Crystal	Symmetry	Case	Functional	Result	measured
Co$_2$PtPdSi$_2$	P4mm, #99	+0.75% [110] uniaxial strain	PET-OMat-S (machine-learned potential)	lowest optical phonon at the zone centre (negative if imaginary) 89.70 cm⁻¹	-
Ti$_7$In	Fm$\bar{3}$m, #225	-	DFT-PBEsol	volume 17 Å³/atom	-
WSe$_2$O	P4/mmm, #123	-	MN12-SX	calculated band gap 0.0 eV	-
HfGeO4	C2221	-	DFT-PBEsol	volume 25 Å³/atom	HfGeO4 (I41/a): volume = 10.34 Å³/atom (diffraction)